Computed values

NaNdO2 (I41/amd) by HSE06 hybrid DFT (remark: 4f levels left out) → computed bandgap 4.93 eV
Pr5CoSb2 (Pnma) by r2SCAN+rVV10 → bulk modulus 57 GPa
Zr<sub>5</sub>Sn<sub>3</sub> (P6<sub>3</sub>/mcm, No. 193) by DFT-LDA → computed bandgap 0.00 eV; vs lab value: band gap 0 eV (a metal, no gap)
NaInS<sub>2</sub> (R-3m, No. 166) by DD-RSH-CAM with spin-orbit coupling → computed bandgap 3.45 eV; vs lab value: band gap 2.3 eV
Sr<sub>2</sub>ZnTeO<sub>6</sub> (C2/m, No. 12) by r2SCAN meta-GGA → V/N 12.6 Å³ per atom
Li<sub>2</sub>CaO<sub>2</sub> (P-3m1, No. 164) by HSE06 hybrid DFT → heat of formation -2.31 eV/atom
Co2P2O7 (P21/c) by r2SCAN+U+rVV10 → heat of formation -2.11 eV/atom
La<sub>4</sub>Os<sub>6</sub>O<sub>19</sub> (I23, No. 197) by r2SCAN meta-GGA → density ρ 8.97 g/cm3, decomposition energy (negative if stable) -27 meV atom⁻¹, cohesive energy 6.18 eV/atom, N(E<sub>F</sub>) 0.03 per eV per atom
Fe<sub>2</sub>CoSn (F-43m, No. 216), O interstitial defect (O<sub>i</sub>) by r2SCAN meta-GGA (remark: with a doubt in its output) → binding energy of a single interstitial O atom 0.42 eV
TlCu<sub>4</sub>S<sub>3</sub>(102) slab (P4/mmm, No. 123) by r2SCAN meta-GGA → workfunction 4.90 eV
Ca4MnF10 (I4/m) by r2SCAN+U → V/N 13.0 Å³ per atom
YAg<sub>3</sub>Te<sub>3</sub> (R-3, No. 148) by r2SCAN+rVV10, without spin-orbit coupling, averaged at 300 K, over all directions → average hole effective mass 0.43 mₑ
calcium acid pyrophosphate (C2/c, No. 15) by r2SCAN meta-GGA → magnetic moment 0.00 μB per atom
zinc nitride (Ia-3, No. 206), non-spin-polarized by r2SCAN meta-GGA → density ρ 6.47 g/cm3, cohesive energy 2.81 eV/atom; vs lab value: Zn3N2 (cubic, Ia-3): density 6.22 g/cm³ (298 K)
α-bismuth monobromide by r2SCAN+rVV10 → magnetic moment 0.00 μB per atom
Ag<sub>2</sub>CuGeSe<sub>4</sub>(102) slab (I-42m, No. 121) by r2SCAN+rVV10 → workfunction 5.49 eV
Rh<sub>2</sub>Zn<sub>3</sub>Sn<sub>2</sub> (P6<sub>3</sub>/mmc, No. 194) by r2SCAN meta-GGA → magnetic moment 0.00 μB per atom
AgTiF<sub>6</sub> (P-1, No. 2) by r2SCAN meta-GGA → magnetic moment 0.00 μB per atom
HfMoN(001) slab (P4/nmm, No. 129) by r2SCAN meta-GGA (remark: on (001), next to Hf and N) → E<sub>a</sub>(H<sub>2</sub>* dissociation, r2SCAN) 0.74 eV, r2SCAN activation energy for H<sub>2</sub> dissociation from the gas phase 0.564 eV, DFT-r2SCAN energy of side-by-side H<sub>2</sub> dissociation products 0.49 eV, E<sub>TS</sub> for H<sub>2</sub> dissociation in r2SCAN 0.56 eV
Ni<sub>4</sub>Pt<sub>4</sub>Ga (I4/mmm, No. 139) by r2SCAN meta-GGA → bulk modulus 227 GPa
NaInSe<sub>2</sub> (I-42d, No. 122) by r2SCAN+rVV10 → heat of formation -0.97 eV/atom
Ba2Pt2In (C2/c) by r2SCAN+rVV10 → computed bandgap 0.00 eV
TaPd6In (P4/mmm) by r2SCAN meta-GGA → density ρ 12.39 g/cm3, decomposition energy (negative if stable) 57 meV atom⁻¹, cohesive energy 4.84 eV/atom, N(E<sub>F</sub>) 0.26 per eV per atom
Au<sub>2</sub>TlBi<sub>2</sub>(104) slab (P4/nmm, No. 129) by r2SCAN+rVV10 (remark: perhaps lowered by a distortion) → surface formation energy 0.49 J/m2
orthorhombic-I zirconia (Pbca, No. 61) by r2SCAN0 → computed bandgap 6.59 eV; vs lab value: ZrO2 (phase not stated): band gap 5.8 eV (indirect)
Ti<sub>2</sub>Cu(110) slab (I4/mmm, No. 139) by r2SCAN meta-GGA → workfunction 4.00 eV
AgBi<sub>5</sub>Nb<sub>4</sub>O<sub>18</sub> (Cm, No. 8) by r2SCAN meta-GGA → electronic part of the relative permittivity at the r²SCAN level 5.85
Li2ZnGeTeS3 (P1) by r2SCAN+rVV10 → density ρ 3.58 g/cm3, decomposition energy (negative if stable) 31 meV atom⁻¹, cohesive energy 3.49 eV/atom
Ni15BeSi24 (P3m1) by r2SCAN meta-GGA → V/N 12.8 Å³ per atom
InSbSe (P2<sub>1</sub>/m, No. 11) by r2SCAN+rVV10 → hydrogenic acceptor level depth E<sub>A</sub> − E<sub>V</sub> 112.8 meV, a<sub>B</sub>* of a hydrogen-like acceptor 6.6 angstrom, ionisation energy of a hydrogen-like donor 46.2 meV, donor Bohr radius 16.2 angstrom, static dielectric constant for point-charge screening 9.5
barium orthovanadate (R-3m, No. 166), neutral O vacancy (Vac<sub>O</sub>), O-rich limit by r2SCAN+rVV10 → formation energy 5.63 eV
sodium tantalate (R3c, No. 161) by r2SCAN meta-GGA → bulk modulus 141 GPa